FeB-type HfB (space group Pnma, no. 62) | r2SCAN | calculated band gap 0.00 eV; vs expt.: HfB (phase not stated): band gap = 0 eV (a metal, no gap)
K2Se3 (space group Cmc2_1, no. 36) | G0W0 with spin-orbit coupling | calculated band gap 2.07 eV
Cu3TeS3Br (space group R3m) | HSE06 | calculated band gap 2.03 eV
CHAsO (space group P3m1, no. 156) | HSE06 | calculated band gap 3.54 eV
CaO2H2-II | HSE06 | calculated band gap 6.39 eV
KAs4O6Cl (space group P6/mmm, no. 191) | r²SCAN+rVV10 | calculated band gap 3.92 eV
ThBaTe4 (space group Cmcm, no. 63) | r²SCAN+rVV10 | calculated band gap 0.00 eV
TlLa3C (space group Pm-3m, no. 221) | r²SCANh | calculated band gap 0.00 eV
LaSe2 (space group P21/c) | DD-r²SCANH with spin-orbit coupling | calculated band gap 0.81 eV; vs expt.: LaSe2 (P21/c): band gap = 1.06 eV (film, optical transmission)
KYTe2 (space group R-3m) | G0W0 with spin-orbit coupling | calculated band gap 2.35 eV
LaAsO4 (space group I41/a) | HSE06 | calculated band gap 6.28 eV
PbBI5 (space group P4/n, no. 85) | HSE06 | calculated band gap 2.47 eV
PtC2N2 (space group Cm, no. 8) | r2SCAN | calculated band gap 3.32 eV
PbBa3S4 (space group Pm-3m, no. 221) | DD-r²SCANH with spin-orbit coupling | calculated band gap 1.47 eV
hexagonal TiZnO3 | HSE06 | calculated band gap 4.77 eV; vs expt.: band gap = 3.1 eV
KBr3 (space group Pbcn, no. 60) | r²SCAN+rVV10 | calculated band gap 2.25 eV
Ca5Ge3 (space group I4/mcm, no. 140) | r2SCAN | calculated band gap 0.00 eV
NbSCl (space group R3m, no. 160) | r²SCAN+rVV10 | calculated band gap 0.85 eV
BeNi3H (space group P4/mmm, no. 123) | r2SCAN | calculated band gap 0.00 eV
YCl3 (space group C2/m, no. 12) | GW (G0W0 from r²SCAN) | calculated band gap 7.81 eV
NbO5As (space group P4/n, no. 85) | evGW0 | calculated band gap 5.79 eV
ordered Fe3Ge0.5Si0.5 (space group Fm-3m, no. 225) | r2SCAN | calculated band gap 0.00 eV
PdTl2I4 (space group P4/mmm, no. 123) | HSE06 | calculated band gap 1.18 eV
Cs4TeS5 (space group Pmn21) | HSE06 | calculated band gap 2.12 eV